How well do first-principles methods describe ErV2Ga4 (I4/mmm)?

Lattice constant c. Experiment gives 5.237 Å (diffraction). Calculations give 5.139 Å with DFT (PBEsol).

Volume. In the lab it is 16.22 Å³/atom (diffraction). Calculations give 15.71 Å³/atom with DFT (PBEsol), 16.31 Å³/atom with DFT (PBE), 16.24 Å³/atom with CHGNet 0.3.0 (machine-learned potential), 15.95 Å³/atom with DFT (r2SCAN) and 16.1 Å³/atom with MACE-MPA-0 (machine-learned potential).

Lattice constant a. Measurements give 6.585 Å (diffraction). Calculations give 6.541 Å with DFT (PBEsol).